Calculated properties

compound & space group & case & functional & remark & result & experiment \\
\hline
B2Te5 & I4/m & - & DFT-PBE & - & calculated smallest direct gap 1.186 eV & - \\
RhCo4Ag & P-6 & - & DFT-PBE & - & volume 12.7 Å³/atom & - \\
In2GaAlP4 & Cm & -3% biaxial strain in the (001) plane & DFT-PBEsol & doubtful & mean electronic relative permittivity 10.19; long-wavelength refractive index (mean over directions) 3.191 & - \\
Mo2SSe3 & P3m1 & +3.6% uniaxial strain along [0001] & GFN1-xTB (tight binding) & doubtful: it relaxed to a cell whose proportions differ from the given one's by over 8% & volume 20.3 Å³/atom & - \\
ordered Mg0.25Zn0.75O & Pmm2, no. 25 & - & DFT-PBE & - & mean electron effective mass 0.20 m_e & - \\
GeSc2SeTe3 & Imm2, no. 44 & at 3 GPa & HSE03 & - & calculated smallest direct gap 0.714 eV & - \\
BrF3 & Cmc2_1, no. 36 & +1% biaxial strain in the (001) plane & PBE+D3(BJ) & doubtful & lattice constant a 5.731 Å; lattice constant b 8.008 Å & BrF3 (Cmc21): a = 5.315, b = 7.305, c = 6.624 Å (diffraction, on the paper's own axes) \\
PdCeSrO4 & I4mm, no. 107 & - & rVV10 & - & calculated band gap 0.00 eV & - \\
Ti3HfCN & Amm2, no. 38 & -3% uniaxial strain along [100] & DFT-PBE & - & volume 13.4 Å³/atom & - \\
MoTe2 & - & sheet & WC & - & calculated smallest direct gap 1.271 eV & - \\
ordered Sn0.875Si0.125 & P3m1, no. 156 & - & DFT-r2SCAN & - & lattice constant a 4.540 Å; lattice constant c 14.89 Å; density 5.364 g/cm³; mean distance to the nearest neighbour 2.746 Å; shortest distance from Sn to its first shell of neighbours 2.604 Å; longest distance from Sn to its first shell of neighbours 2.861 Å & - \\
InAg & Pm, no. 6 & - & DFT-PBEsol & - & volume 20.0 Å³/atom & - \\
CuGaOS & P3m1 & - & SevenNet-l3i5 (machine-learned potential) & - & volume 15.3 Å³/atom & - \\
Ni2RuTiSi8 & P2/m, no. 10 & at 6 GPa & revTPSS & - & density of states within about 0.4 eV of the Fermi level 0.287 states/eV per atom & - \\
Au & Im-3m, no. 229 & - & MACE-MPA-0 (machine-learned potential) & - & elastic constant C11 132.8 GPa; elastic constant C12 142.8 GPa; elastic constant C44 52.01 GPa & - \\
HfNbCSi & R3m & - & DFT-PBE & - & formation energy -0.57 eV/atom & - \\
alpha-Sn & - & +0.8% uniaxial strain along [001] & DFT-PBE & - & volume 36.8 Å³/atom & unstrained Sn (Fd-3m): volume = 34.19 Å³/atom (diffraction) \\
In6N2As3Sb & P3m1, no. 156 & - & PET-MAD-S 1.6 (machine-learned potential) & - & volume 24.6 Å³/atom & - \\
LiInO & P4/mmm, no. 123 & - & DFT-PBEsol & - & volume 13.2 Å³/atom & - \\
Ba2FeNbO6 & P4/mmm & P4/mmm order with 67% unlike pairs & LDA+U & - & net magnetic moment 0.50 μB/atom & - \\
FeSbO4 & F222, no. 22 & - & r2SCAN+rVV10 & - & largest spin moment on one atom 4.007 μB & - \\
SnWS4 & Cmmm, no. 65 & on the lattice of VSnS4 & DFT-PBEsol & - & mean distance to the nearest neighbour 2.380 Å; mean distance from the W site to its 6 nearest neighbours 2.364 Å & - \\
Cd2Si2As3Br3 & Cm, no. 8 & - & DFT (LDA) & - & calculated band gap 0.00 eV & - \\
Re2S2SeTe & P3m1, no. 156 & - & PET-OMAD-S (machine-learned potential) & doubtful: it includes the strain energy of another functional's geometry & formation energy -0.13 eV/atom & - \\